Computed values

Within PBEsol, Heusler Ni2HfAl (Fm-3m) is found to have a lattice constant a of 6.023 Å. When it is measured, a = 6.08 Å.
the gas-phase dissociative ionization e⁻ + ZnEt(NHMe) → Zn(NHMe)⁺ + C2H5 + 2 e⁻ was studied in ωB97M-V//ωB97X-D3(BJ) (remark: not checked against measurements; a ground state's spin is unsure), where its thermochemical threshold energy at 0 K equals 10.71 eV.
the third transition state in the aqueous cleavage of the Si-Si bond of Si(OH)3-SiH3 (a cluster model of silicon) by F⁻ (4 further explicit waters, etchant at 1 mol/L, associative path; at this point: H transfer) was studied in ωB97M-V/SMD//B3LYP-D4, where its intrinsic atomic orbital charge on the central Si equals 1.97 e and its intrinsic atomic orbital charge on the leaving Si equals -0.08 e.
Within r2SCAN-D4//ωB97X-D3(BJ), the polar dissociation of an isolated CF3CH2 molecule to CF3⁺ and CH2⁻ by electron impact (parent molecule: 2,2,2-trifluoroethyl radical) (remark: not checked against measurements) is found to have a thermochemical threshold energy at 0 K of 12.95 eV.